1T-PtS2 [P-3m1] / r2SCAN+rVV10 / average volume per atom 18.7 Å3/atom [expt.: volume 18.26 Å³/atom (diffraction)]
RbOCN [Ima2], gap: HSE06 / the Bethe-Salpeter equation (on r2SCAN's bands, from HSE06's gap) / first optically allowed excitonic transition energy (using the HSE06 bandgap) 4.60 eV
Ga$_2$SnI$_8$ [C2/m], without spin polarization / r2SCAN+rVV10 / average volume per atom 41.9 Å3/atom
Mn3FeAl4 [P4/mmm] / DFT (r2SCAN) / magnetization M 0.07 Bohr magnetons per atom
monoclinic GeP / r2SCAN+D4 / G 27 GPa / elastic modulus (E) 63 GPa
Sr3In2O6 [I4/mmm] / DFT (r2SCAN) / surface energy γ of the (001) face with its energetically favored termination 0.915 J m-2
SrSc$_2$O$_4$ [Cmcm] / DFT (r2SCAN) / D$_{calc}$ 4.56 g cm⁻³ / E$_{hull}$ (compound itself excluded from the hull) 32 meV/atom / cohesive energy per atom 6.63 eV per atom [expt.: SrSc2O4 (Pnma): density 4.59 g/cm³]
K$_2$WSe$_4$(010) slab [Pnma] / r2SCAN+rVV10 / γ$_{surf}$ 0.23 J m-2
CuMgF$_5$ [C2/c] / DFT (r2SCAN) / average volume per atom 11.6 Å3/atom
Ba$_2$FeNbO$_6$(221) slab [Fm-3m] / DFT (r2SCAN) / γ$_{surf}$ 1.17 J m-2
AsS [Pbcn], interstitial Na / r2SCAN+rVV10, against HSE06's band edges / E$_C$ − E$_D$ 0.31 eV / acceptor energy level E$_A$ measured from the top of the valence band 0.90 eV / ionisation energy of the defect's deepest level with respect to the closer band edge 0.31 eV
ordered Sr$_{1.75}$Ca$_{0.25}$MnFeO$_6$ [R3m] / DFT (r2SCAN) / bulk modulus K 180 GPa
Ta$_3$AsTe$_3$ [P6$_3$/m] / r2SCAN+rVV10 / average volume per atom 23.5 Å3/atom
corundum-type Mg$_4$Nb$_2$O$_9$ / DD-RSH-CAM with spin-orbit coupling / calculated band gap E$_g$ 6.80 eV
BaCaBi [I4/mmm] / r2SCAN+rVV10 / maximum on-site magnetic moment 0.05 Bohr magnetons / saturation magnetization 0.02 T / abs((N_↑ − N_↓)/(N_↑ + N_↓)) at E$_F$ 9 %
ordered MgSn$_{0.5}$Si$_{0.5}$S$_3$O$_{12}$ [R3] / r2SCANh / calculated band gap E$_g$ 5.10 eV
Cu$_{16}$Zn$_7$BeGe$_8$S$_{32}$(212) slab [P-42m] / DFT (r2SCAN) (remark: may be polar) / γ$_{surf}$ 0.60 J m-2
AcTiO$_3$ [Pm-3m] / r2SCAN+rVV10 (remark: the magnetic order is undecided) / maximum on-site magnetic moment 0.30 Bohr magnetons / saturation magnetization 0.00 T / abs((N_↑ − N_↓)/(N_↑ + N_↓)) at E$_F$ 0.00 % / energy of the lowest non-ferromagnetic order relative to the ferromagnetic state -2 meV per magnetic atom
Li$_3$Zn$_3$Ge$_6$O$_{16}$ [P2$_1$] / DFT (r2SCAN) / G 70 GPa / elastic modulus (E) 181 GPa
YMn2GeC [Cmcm], (112) surface / DFT (r2SCAN) (remark: on (112), C next to Mn and Y, H to Ge, Mn and Y) / CH$_4$ dissociated-state energy with the fragments next to each other (r2SCAN meta-GGA) 0.40 eV
Bi$_3$O$_3$S(11-26) slab [R-3] / DFT (r2SCAN) / γ$_{surf}$ 0.27 J m-2
Ca$_2$GeO$_4$(100) slab [Fd-3m] / DFT (r2SCAN) / IP 6.01 eV
Fe4Al3Si [P4/mmm] / DFT (r2SCAN) / bulk modulus K 166 GPa
NbV$_5$C$_3$ [C2/m] / r2SCAN+rVV10 / D$_{calc}$ 6.13 g cm⁻³ / E$_{hull}$ (compound itself excluded from the hull) 110 meV/atom / cohesive energy per atom 6.54 eV per atom / D(E$_F$) 0.64 per eV per atom